First-principles data

Formula & Space group & Case & measured & Theory & Remark & Result \\
\hline
monoclinic GaAl$_{3}$N$_{4}$ & Pm, #6 & - & GaAl3N4 (alloy, P63mc): band gap = 5.2 eV (film, doped, 295 K, photoluminescence) & HSE06 & - & calculated widest gap near the Fermi level 4.928 eV; calculated gap between filled and empty levels 4.928 eV \\
VSe2 & P-3m1 & sheet, 2 layers & - & vdW-DF-cx & not the ground state & density of states within about 0.2 eV of the Fermi level 0.772 states/eV per atom; spin polarisation near the Fermi level -2.84 %; largest spin moment on one atom 0.159 μB \\
ThCr2Si2-type BaCo$_{2}$As$_{2}$ & - & - & - & PBE & - & net magnetic moment 0.20 μB per atom \\
SnPb5O8 & P42212 & - & - & r2SCAN & - & formation energy -1.35 eV per atom \\
orthorhombic Sn$_{3}$SiGe$_{2}$ & Imm2, #44 & As on the Ge site (AsGe) (next to 2 Ge and 2 Sn), with 25% arsenic & - & PBEsol & - & density of states within about 0.4 eV of the Fermi level 0.220 states/eV per atom \\
Mo$_{2}$SeS$_{3}$ & - & two-dimensional structure & - & rSCAN & doubtful & electron affinity 3.88 eV \\
tetragonal InLiO & P4/mmm, #123 & (110)-oriented surface, 4.1 Å thick layer & - & LDA & - & mean distance to the nearest neighbour 2.098 Å; distance between the film's outermost nuclei 2.333 Å; shortest distance between two atoms 2.040 Å \\
Ni4GeSi & - & (010) film, about 10 Å thick (on the ordered crystal's own axes) & - & LDA & - & density of states within about 0.2 eV of the Fermi level 0.624 states/eV per atom \\